| Compound | Symmetry | System | Method | Remark | Result | lab value |
|---|---|---|---|---|---|---|
| Pd5Al | P4/mmm | - | PBEsol | - | density of states within about 0.2 eV of the Fermi level 1.170 states/eV per atom | - |
| Sr2CdGeN | #11 | -1% isotropic strain within the (001) plane | r2SCAN | - | longest distance from Cd to its first shell of neighbours 2.168 Å; strain normal to the (001) plane 0.742 % | - |
| Zr4Hg | #12 | - | PET-OMat-S (machine-learned potential) | - | shear modulus (Hill average) 28.15 GPa; Young's modulus (Hill average) 76.16 GPa; Poisson's ratio (Hill average) 0.353; longitudinal speed of sound in a polycrystal 3.876 km/s; transverse speed of sound in a polycrystal 1.849 km/s; elastic Debye temperature 218.3 K | - |
| Ag2ZnSiS2Te2 | #6 | - | HSE06 | - | volume 25.4 Å³ per atom | - |
| In2SSe2 | Cc | - | TPSSh | - | calculated band gap 1.75 eV | - |
| ordered NbMo0.5W0.5Se4 | #6 | -2% isotropic strain within the (001) plane | rev-vdW-DF2 | - | reflectance at 589 nm 41.87 %; refractive index at 589 nm 4.477; extinction coefficient at 589 nm 0.900; refractive index at 193 nm 1.413; extinction coefficient at 193 nm 2.262 | - |
| Rh2Pd7 | Fmmm | - | HISS | doubtful | net moment 0.69 μB per atom | - |
| LaY2B6 | #166 | +3% isotropic strain within the (0001) plane | WC | - | density of states within about 0.2 eV of the Fermi level 0.405 states/eV per atom | - |
| MnFe3Ni12 | #123 | - | PBEsol | - | net moment 1.19 μB per atom | - |
| C16H8F6O6S2 | #2 | pressurized to 1.5 GPa | HSE06+D3 | doubtful | mean electron mass 2.45 electron masses | - |
| carbon disulphide | #136 | +1.5% isotropic strain within the (001) plane | rVV10 | - | calculated smallest direct gap 2.731 eV | - |
| LaNi3PtGa6 | #38 | - | HSE06 | - | volume 15.6 Å³ per atom | - |
| Ir12Co2Ni | #87 | -0.8% isotropic strain within the (001) plane | r2SCAN | doubtful | energy relative to the unstrained cell 3.192 meV/atom; mean in-plane stress, positive in tension -4.584 GPa | - |
| elemental silver | - | -0.75% isotropic strain within the (111) plane | LDA | doubtful: the k-mesh, or the interpolation on it, may be too coarse | energy relative to the unstrained cell 1.392 meV/atom; mean in-plane stress, positive in tension -1.893 GPa | - |
| Cu2HgGeS3Se | #8 | - | AM05 | - | energy of formation -0.26 eV per atom | - |
| BiOF | R-3m | at 6 GPa | HSE06 | - | calculated band gap 4.15 eV | BiOF (P4/nmm) at ambient pressure: band gap = 3.64 eV (optical gap) |